According to GW (G0W0 from LDA), K2BrCl (P4/mmm) has a calculated energy gap of 6.87 eV. According to SevenNet-l3i5 (machine-learned potential), HfNbTi₂O₈ (Cm) has a polycrystalline shear modulus in the Voigt-Reuss-Hill approximation of 48.22 GPa and a VRH Young's modulus of 132.0 GPa. When Ni0.5Pt0.5 (alloy, Fm-3m) is measured, the saturation moment per atom is 0.22 μB (average moment per atom). According to DFT (LDA), NiPt (P-6m2) has a net magnetization of 0.52 μ_B/atom. According to DFT (PBEsol), Mg₃Al (Pm-3m) has a near-Fermi-level density of states (DOS, window half-width ≈ 0.2 eV) of 0.403 states/eV per atom, an avg. Fermi velocity v_F of 10.24 10⁵ m/s, a polycrystalline shear modulus in the Voigt-Reuss-Hill approximation of 25.09 GPa, a VRH Young's modulus of 63.78 GPa, an elastic stiffness constant C11 of 74.12 GPa and an elastic stiffness constant C12 of 32.59 GPa.